First-principles data

With GGA-PBEsol, we obtain for TaPt$_4$ (I4/m) an atomic volume of 15.3 Å3/atom.
Calculations on TiSi (titanium monosilicide) (Cmmm) with GGA-PBEsol yield an atomic volume of 14.1 Å3/atom.
Calculations on Hf$_3$B$_2$ (P4/mbm) with mBEEF yield an atomic volume of 14.1 Å3/atom.
With GGA-PBEsol, we obtain for AlGa3S2Se4 (P1) (remark: doubtful: it relaxed to a cell whose proportions differ from the given one's by over 8%) an atomic volume of 23.7 Å3/atom.
With PET-MAD-S 1.6 (machine-learned potential), we obtain for Ta$_5$W$_4$Cu (P4/mmm) an atomic volume of 16.5 Å3/atom.
Calculations on Pd$_{10}$ZnAg (C2/m) with HSE yield an atomic volume of 15.0 Å3/atom.
With rVV10, we obtain for AsS$_2$ (C2) an atomic volume of 23.7 Å3/atom.
Calculations on MgZn$_3$S$_2$Se$_2$ (Pmm2) with r²SCAN yield an atomic volume of 21.9 Å3/atom.
With DFT-LDA, we obtain for Sr$_4$PbO$_6$ (R$\bar{3}$c) an atomic volume of 15.2 Å3/atom.
Calculations on Ag$_5$Cu (P$\bar{3}$m1) with r²SCAN yield an atomic volume of 16.4 Å3/atom.
Calculations on D023 MgAg3 (I4/mmm) with PET-MAD-S 1.6 (machine-learned potential) yield an atomic volume of 17.6 Å3/atom. Experiment gives MgAg3 (Pm-3m) a volume of 17.34 Å³/atom (diffraction).
With GGA-PBEsol, we obtain for Cs$_4$Au$_2$AsP (Amm2) an atomic volume of 34.0 Å3/atom.